Computed values

CsWCl6 (space group C2/c) / r2SCAN+U+rVV10 / atomic volume 27.8 A^3/atom; vs lab value: volume 28.68 Å³/atom (diffraction)